* FeIrO₂ in R3̄m: r²SCAN+U volume 11.1 Å³/atom
* barium iodate in Pa3̄: r²SCAN volume 23.3 Å³/atom
* LaRu₂IrB₂ in Cmmm: r²SCAN volume 13.6 Å³/atom
* Zr₃TiNb₄O₁₂N₄ in P1: HSE06 volume 10.9 Å³/atom
* ZrNbCuSi₂As₂ in P4/nmm: r²SCAN volume 16.2 Å³/atom
* CuTaO₃ in R3̄c: r²SCAN+rVV10 volume 10.9 Å³/atom
* ScHf₂Ta₄Nb₈ in I4/m: r²SCAN volume 18.8 Å³/atom
* RuBeGe in I4mm: r²SCAN volume 12.0 Å³/atom
* Rb3KBi4O12 in P4/mmm: r²SCAN volume 15.1 Å³/atom
* orthorhombic-I zirconia: r²SCAN volume 11.8 Å³/atom; vs experimental value: ZrO2 (P21/c): volume 11.74 Å³/atom (diffraction)
* Mg9Ni16O32 in R3: r²SCAN+U volume 9.8 Å³/atom
* Ac₂HPO₂ in Imm2: r²SCAN+D4 volume 19.0 Å³/atom
* ScZrMoTc₃ in R3m: r²SCAN volume 17.2 Å³/atom
* FeRuSi₂ in P2₁: r²SCAN volume 12.3 Å³/atom
* NiPtRhIrO₆ in R3: r²SCAN+U volume 10.7 Å³/atom
* V₂W₂O₁₁ in R3̄m: r²SCAN+U volume 14.2 Å³/atom